Simulation summary

Mn$_{2}$FeN$_{3}$ (space group I4/mmm, No. 139) / r2SCAN / bulk modulus: 204 GPa
Pd2CuSn4 (space group R-3m) / r2SCAN / bulk modulus: 93 GPa
Mg$_{5}$N$_{2}$S$_{2}$ (space group P$\bar{3}$m1, No. 164) / r2SCAN+rVV10 / bulk modulus: 101 GPa
BaLaInSe$_{4}$ (space group P2$_{1}$, No. 4) / r2SCAN+rVV10 / bulk modulus: 36 GPa
defect chalcopyrite mercury selenogallate (space group I$\bar{4}$, No. 82) / r2SCAN+rVV10 / bulk modulus: 41 GPa; vs lab value: bulk modulus 39 GPa (powder, high-pressure XRD to 13.2 GPa in methanol-ethanol)
Cu$_{4}$Hg$_{2}$Zn (space group R$\bar{3}$, No. 148) / r2SCAN / bulk modulus: 105 GPa
Ni$_{7}$O$_{8}$ (space group C2/m, No. 12) / r2SCAN+U / bulk modulus: 183 GPa
Zr4O5N2 (space group I4cm) / r2SCAN / bulk modulus: 228 GPa